Calculated properties

optPBE-vdW gives HfRh₂Zn (space group Fm-3m, cubic) a density of states within about 0.4 eV of the Fermi energy of 0.286 states/eV per atom.

rev-vdW-DF2 predicts that the (001) surface plane of AuAsTe (space group P-1, triclinic) (12.1 Å thick film) has a WF of 4.78 eV.

PET-MAD-S 1.6 (machine-learned potential) predicts that Mg₂ZrRh (space group P4mm, tetragonal) (remark: doubtful: it relaxed to a cell whose proportions differ from the given one's by over 8%) has a mean atomic volume of 19.4 Å³/atom.

r2SCAN meta-GGA predicts that Al5NAs4 (space group Cm) has an a-axis lattice constant of 12.68 Å, a unit-cell parameter b of 3.842 Å and a lattice parameter c of 9.387 Å.

HISS gives the (010) surface plane of Pd₃Au₄Cu (space group C2/m, monoclinic) (8.0 Å thick film) a WF of 5.33 eV.

HSE06 hybrid DFT predicts that gadolinium orthoaluminate (space group Imma, orthorhombic) has a theoretical largest eigenvalue gap in the neighborhood of the Fermi level of 5.620 eV, a theoretical energy separation between the highest filled and lowest empty states of 5.620 eV and a highest spin magnetic moment among all atomic sites of 6.932 μB. As measured, GdAlO3 (Pnma) has an optical gap of 7.08 eV (host exciton energy) and an ordered moment of 6.1 μB (for Gd, below 0.83 of the Néel temperature, neutron diffraction).

HSE06 hybrid DFT gives U₂SbN₂ (space group I4/mmm, tetragonal) a magnetic moment of 0.61 Bohr magnetons per atom.

HSE06 hybrid DFT gives a two-dimensional crystal of Hf₂SnS₅Se an ionisation energy of 6.90 eV.